DFT results

tetragonal ordered W0.5Mo0.5Pt (No. 123) / DFT (r2SCAN) / lattice parameter a: 3.837 Å / unit cell dimension c: 4.133 Å
orthorhombic O4Pb3(100) (No. 55), 17.0 Å slab / HISS / theoretical band gap E_g: 2.6 eV; vs lab value: bulk O4Pb3 (P42/mbc): band gap 2.1 eV (powder, optical)
tetragonal FePt5Zn4(110) (No. 123), 7.9 Å slab / HSE12 / theoretical band gap E_g: 0.0 eV
tetragonal Au3Ba2Ge4Mg (No. 115), Bi replacing Ge (site 1 of 3), site fraction 1/16 / DFT (r2SCAN) / substitution energy E_sub: 0.3 eV
TiBi2, (101) film, about 9 Å thick / hybrid DFT (HSE06) / vacuum work function: 4.0 eV
SrRh2SiAs (I4mm) / SevenNet-0 (machine-learned potential) / lowest zone-centre optic mode frequency (negative when imaginary): 73.21 cm^-1
KMo2O2Cl7 (C2/c), S substituting for Cl (site 4 of 4), 1 in 14 / DFT-PBEsol / substitution energy E_sub: 1.2 eV
rhombohedral CCr2Zn(11-20) (No. 166), 5.6 Å slab / DFT-PBEsol / density of electronic states g(E) within roughly 0.2 eV on either side of the Fermi level: 0.837 states/eV per atom / degree of spin polarisation around E_F: 40.29 % / max. atomic spin moment m_s: 2.241 Bohr magnetons